Calculated properties

GFN1-xTB (tight binding) predicts that HfSi5C6 (space group P3m1, No. 156) has a stiffness matrix element C33 of 358.6 GPa, a stiffness matrix element C44 of 4.28 GPa and a Poisson's ratio (Hill) of 0.386.
PBE predicts that In4Al3P3As4 (space group R3m, No. 160) (-0.5% biaxial strain in the (0001) plane) has an atomic volume of 25.6 A^3/atom.
BLYP predicts that rock-salt ZrN (space group Fm-3m) has an atomic volume of 12.6 A^3/atom. When it is measured, the volume is 11.99 Å³/atom (diffraction).
r2SCAN gives SnSi2 (space group I4/mmm, No. 139) an atomic volume of 19.7 A^3/atom.
SCAN predicts that Ti2Co2GeSi (space group P-6, No. 174) (+3% uniaxial strain along [0001]) has a density of states within about 0.4 eV of the Fermi energy of 0.645 states/eV per atom.
PBE gives Pb2TiSnO6 (space group Amm2) an atomic volume of 13.8 A^3/atom.
PBEsol predicts that WReO6 (space group Pmma, No. 51) (+2% uniaxial strain along [100]) has a density of states within about 0.4 eV of the Fermi energy of 0.136 states/eV per atom, an energy difference ΔE with respect to the unstrained lattice of 3.908 meV atom⁻¹ and a stress along the uniaxial loading direction (positive for tension) of 4.687 GPa.
LDA predicts that ordered Zn0.5Hg0.5Te (space group P3m1, No. 156) has a stiffness matrix element C44 of 15.74 GPa, a Poisson's ratio (Hill) of 0.333, a polycrystalline longitudinal sound velocity of 3.236 km/s, a transverse sound velocity v_t of the polycrystalline aggregate of 1.621 km/s and an elastic Debye temperature θ_D of 173.2 K.
PBEsol gives InAl2P3 (space group P3m1, No. 156) a G_VRH of 40.29 GPa, a Young's modulus E in the Hill approximation of 103.4 GPa, a stiffness matrix element C11 of 140.8 GPa, a stiffness matrix element C12 of 52.81 GPa and a stiffness matrix element C13 of 44.41 GPa.
PBEsol predicts that NbWV2O8 (space group P2/m, No. 10) (+1.5% uniaxial strain along [100]) has a density of states within about 0.4 eV of the Fermi energy of 0.506 states/eV per atom, a spin polarisation near the Fermi level of 65.89 % and a maximum spin magnetic moment on a single atom of 1.603 μB.
PET-OMat-S (machine-learned potential) gives ordered CoGe1.75Si0.25 (space group C2, No. 5) (-0.75% uniaxial strain along [100]) an energy difference ΔE with respect to the unstrained lattice of 0.416 meV atom⁻¹ and a stress along the uniaxial loading direction (positive for tension) of -1.244 GPa.
LDA predicts that TaMoS3Se (space group P3m1, No. 156) (+1% biaxial strain in the (0001) plane) has a theoretical E_g of 0.00 eV.
GFN1-xTB (tight binding) predicts that Ti (space group Fm-3m, No. 225) (+1.6% uniaxial strain along [110], other dimensions held) has an energy difference ΔE with respect to the unstrained lattice of 4.073 meV atom⁻¹ and a stress along the uniaxial loading direction (positive for tension) of 3.638 GPa.
rev-vdW-DF2 gives InAlSeTe (space group P3m1, No. 156) an atomic volume of 30.5 A^3/atom.
MACE-MPA-0 (machine-learned potential) gives NbTiO4 (space group Pmn21, No. 31) a formation energy of -2.89 eV per atom.
PET-OMAD-S (machine-learned potential) gives WTi3Si4 (space group Pmm2, No. 25) (remark: without LO-TO splitting) a highest-frequency Γ mode without LO–TO splitting of 444 cm-1.
HSE06 predicts that a free-standing 2D crystal of MnBi2S4 has a theoretical E_g of 1.86 eV.
PET-MAD-S 1.6 (machine-learned potential) gives ordered Hf0.5Zr0.5N (space group P-6m2, No. 187) (P-6m2 order with 17% unlike pairs) an atomic volume of 11.8 A^3/atom.
revPBE predicts that HfTiV2O8 (space group Cmm2, No. 35) has a net magnetization of 0.17 μB/atom.
r2SCAN predicts that TiO2 (space group P3221, No. 154) (+1.6% uniaxial strain along [1-100]) has a mean lateral strain ε_lat of -0.607 %.
r2SCAN+rVV10 gives CsLiH4SO5 (space group Cm, No. 8) a CBM effective mass of 1.16 mₑ.
PBEsol gives GaAlO3 (space group Cm, No. 8) (-4.5% biaxial strain in the (001) plane) a CBM effective mass of 0.33 mₑ.
PBE gives In3GaSb2As2 (space group R3m) a formation energy of -0.16 eV per atom.
GFN1-xTB (tight binding) gives AlB5N6 (space group Amm2, No. 38) (remark: doubtful: it relaxed to a cell whose proportions differ from the given one's by over 8%) a CBM effective mass of 1.12 mₑ.
PBE gives MoNbN2 (space group R-3m, No. 166) (on the lattice of ZrNbN2) a ⟨d_NN⟩ of 2.250 Å and a mean bond length between the Mo site and its 6 nearest neighbours of 2.256 Å.
optB88-vdW gives Cu2MgSiS4 (space group P-3m1, No. 164) a density of states within about 0.2 eV of the Fermi energy of 0.432 states/eV per atom.
PBE predicts that Pt has a stiffness matrix element C44 of 68.59 GPa. Experimentally, it has a C44 of 76.5 GPa (fcc).
PBE predicts that CaAgOF (space group P4/nmm) has an atomic volume of 14.5 A^3/atom.
RPBE gives YScAlInN4 (space group Cm) a harmonic average of the effective mass of holes over crystal directions of 0.652 mₑ.
PBE predicts that Ti4Nb2CN (space group P-3m1, No. 164) has an atomic volume of 14.3 A^3/atom.
PBE gives LiZn (space group R-3m, No. 166) (remark: doubtful: it includes the strain energy of another functional's geometry) a formation energy of -0.10 eV per atom.
r2SCAN gives ordered In0.5Al0.5Sb (space group P-4m2, No. 115) (+2.4% uniaxial strain along [001]) a harmonic average of the effective mass of holes over crystal directions of 0.114 mₑ, an energy difference ΔE with respect to the unstrained lattice of 2.884 meV atom⁻¹ and a stress along the uniaxial loading direction (positive for tension) of 1.229 GPa.